Crystal, Symmetry, Case, Theory, Remark, Result, observed
TiW2Ta2, Cm, -, optB88-vdW, -, density of states within about 0.2 eV of the Fermi level 1.125 states/eV per atom, -
GeVFeO4, P2_12_12_1, -, PBE+U, -, volume 12.1 Å³ per atom, -
MgCd3S2Se2, P3m1, -, revPBE, -, calculated band gap 1.03 eV, -
w-indium(III) nitride, -, "(0001) biaxial strain, ε = +0.75%", PBEsol, -, volume 15.6 Å³ per atom, unstrained InN (P63mc): volume = 15.39 Å³/atom (diffraction)
silver aluminium sulfide, P3m1, uniaxial strain ε = +1% along [1-100], PBEsol, doubtful, hole mass (harmonic mean over directions) 0.707 m_e, -
Ru2N, R-3m, -, PET-OMAD-S (machine-learned potential), -, volume 10.8 Å³ per atom, -
ordered Si0.5Ge0.5, I-4m2, -, MACE-MPA-0 (machine-learned potential), -, bulk modulus 79 GPa, -
B2 LaMg, Pm-3m, -, AM05, -, density of states within about 0.2 eV of the Fermi level 0.963 states/eV per atom; mean Fermi velocity 3.772 10⁵ m/s, -
ordered Hf0.5Zr0.5N, C2, -, r2SCAN, -, mean distance from the Zr site to its 6 nearest neighbours 2.299 Å, -
orthorhombic germanium monosulfide, Pnma, -, rev-vdW-DF2, -, lattice constant a 10.60 Å; lattice constant b 3.685 Å; lattice constant c 4.280 Å; density 4.160 g/cm³; mean distance to the nearest neighbour 2.458 Å; shortest distance from Ge to another atom 2.458 Å, "a = 10.494, b = 3.642, c = 4.305 Å (orthorhombic layered, single crystal, 300 K, single-crystal XRD, on the paper's own axes), density = 4.24 g/cm³ (orthorhombic, single crystal, calculated from X-ray cell)"
cesium silver iron chloride, P4/mmm, -, PBEsol, -, largest spin moment on one atom 3.720 μB, "Cs2AgFeCl6 (Fm-3m): ordered moment = 3.5 μB (for Fe, 1.5 K, neutron powder diffraction)"
Rh2CoNiAl4, P4/mmm, -, PET-OMat-S (machine-learned potential), -, bulk modulus 175 GPa, -